As measured, C4H12Al2B12Cl12 (P21/c) has a volume of 15.47 Å³/atom (100 K, diffraction). With HSE06+D3, we obtain for C4H12Al2B12Cl12 (P2_1/c) a cell volume per atom of 15.7 A^3/atom.
With PET-OMat-S (machine-learned potential), we obtain for BaSrRu2O6 (Imm2) (+0.75% strain applied along the [001] axis) a cell volume per atom of 12.9 A^3/atom.
With HISS, we obtain for Ag5Tl3 (C2/m) (remark: doubtful: the cells may differ in a second way, such as a distortion that only some of them made, so their differences needn't come from the stated change) a cell volume per atom of 21.1 A^3/atom.
With PET-OMAD-S (machine-learned potential), we obtain for Sc8Ru6CoRh (Cmmm) a cell volume per atom of 15.7 A^3/atom.
With MACE-MPA-0+D3(BJ) (machine-learned potential), we obtain for MgAl2SnO6 (P-3m1) a cell volume per atom of 11.1 A^3/atom.
With DFT (r2SCAN), we obtain for AgZnIn2 (R-3m) (+1.2% biaxial strain parallel to (0001)) a cell volume per atom of 20.9 A^3/atom.
Calculations on CrFeH (Pmma) (+1.5% biaxial strain parallel to (100)) with DFT (PBEsol) yield a cell volume per atom of 7.8 A^3/atom.
Calculations on FeCo2Ni5 (Cmmm) with DFT (r2SCAN) yield a cell volume per atom of 10.8 A^3/atom.